Task: estimate the DFT-r2SCAN result for Au2 La1 Zn4 (space group P42/mnm, No. 136).
Answer: volume 18.5 Å³ per atom

Task: estimate the DFT-r2SCAN result for MgNbFe4 (space group F-43m).
Answer: magnetic moment 1.19 μB per atom

Q: What does r²SCAN+rVV10 give for In3 S6 Sc1 (space group I41/amd, No. 141) (elements: metals)?
A: The energy of the cheapest swap of two unlike atoms is -0.05 eV.

Task: estimate the HSEsol result for Sb16 Sc1 Si7 Zn8 (space group I-4, No. 82).
Answer: volume 27.3 Å³ per atom

As measured, ZrGeO4 (I41/a) has a bulk modulus of 238 GPa.
Task: estimate the DFT-r2SCAN result for scheelite ZrGeO4.
Answer: bulk modulus 228 GPa

Q: What does DFT-r2SCAN give for In1 Sb1 Se1 (space group Pnma, No. 62)?
A: The electronic permittivity by r2SCAN is 11.99.

Q: What does r²SCAN+rVV10 give for Ag1 Te1 Tl1 (201) (space group Pnma, No. 62)?
A: The surface energy is 0.41 J/m².

Task: estimate the DFT-r2SCAN result for Pb1 Se2 (001) (space group I4/mcm, No. 140).
Answer: adsorption energy of whole CH4 in r2SCAN -0.08 eV

Task: estimate the DFT-r2SCAN result for H3 In1 O3 (space group R-3, No. 148).
Answer: volume 9.1 Å³ per atom

Q: What does r²SCAN+rVV10 give for Cu1 P1 Pt1 S2 (space group Cmc21, No. 36)?
A: The formation energy is -0.56 eV per atom.

Q: What does r²SCAN+U give for Ca5 O12 V3 (space group Pnma, No. 62) (remark: the magnetic order is undecided)?
A: The magnetic moment is 0.05 μB per atom.

Q: What does DFT-r2SCAN give for Er1 P1 Rh1 (103) (space group I41md, No. 109)?
A: The surface energy is 1.59 J/m².

Q: What does DFT-r2SCAN give for Cd2 Pd1 Sr1 (space group Cmcm, No. 63)?
A: The volume is 24.1 Å³ per atom.

Task: estimate the DFT-r2SCAN result for the dilute limit of O doping in C1 Ti1 V2 (space group Cmcm, No. 63).
Answer: heat of solution of O on C's site -3.76 eV, heat of solution of O on C's site at saturation 1.80 eV and change of volume by one atom of O on C's site 0.2 Å³

Q: What does DFT-HSE06 give for Co8 Ge8 Rh1 Te7 (space group P1, No. 1)?
A: The theoretical least direct gap is 0.34 eV.

Q: What does DFT-r2SCAN give for Ir1 Mn3 Ta2 (space group R-3m, No. 166)?
A: The shear modulus is 117 GPa and the Young's modulus is 289 GPa.

Task: estimate the DFT-r2SCAN result for Ge7 Nb10 (space group P-31m, No. 162).
Answer: volume 16.7 Å³ per atom

Q: What does DFT-r2SCAN give for B1 Ge6 Si6 Ti12 (space group Pm, No. 6) (nonmagnetic calculation)?
A: The density is 5.26 g/cm³, the cohesive energy is 5.18 eV/atom and the states at Fermi level is 0.372 per eV per atom.

Task: estimate the DFT-r2SCAN result for In1 Nb3 O9 (space group P21/c, No. 14).
Answer: magnetic moment 0.00 μB per atom

Task: estimate the DFT-r2SCAN result for Cd1 Mg14 Zr1 (space group P-6m2, No. 187).
Answer: density 2.54 g/cm³, energy above competing phases 23 meV/atom, cohesive energy 1.92 eV/atom and states at Fermi level 0.43 per eV per atom

Task: estimate the an estimate of Ce³⁺'s light (r²SCAN+U ΔSCF and a learned potential's force constants, scaled to measurement) result for BaGa2I6 (space group R3).
Answer: estimated energy of Ce³⁺'s 5d-4f emission 2.90 eV

Task: estimate the DFT-r2SCAN result for Cu1 F6 Ge1 (space group I4/mmm, No. 139).
Answer: formation energy -2.30 eV per atom

Q: What does r²SCAN+rVV10 give for Bi2 Sr2 Te5 (space group P-3m1, No. 164)?
A: The shear modulus is 20 GPa and the Young's modulus is 49 GPa.

Task: estimate the DFT-r2SCAN result for Al1 Ce2 Ge6 (001) (space group C2/m, No. 12) (remark: on (001), nearest to Ge).
Answer: barrier to splitting gaseous H2 in r2SCAN 0.691 eV and transition-state energy for splitting H2 in r2SCAN 0.69 eV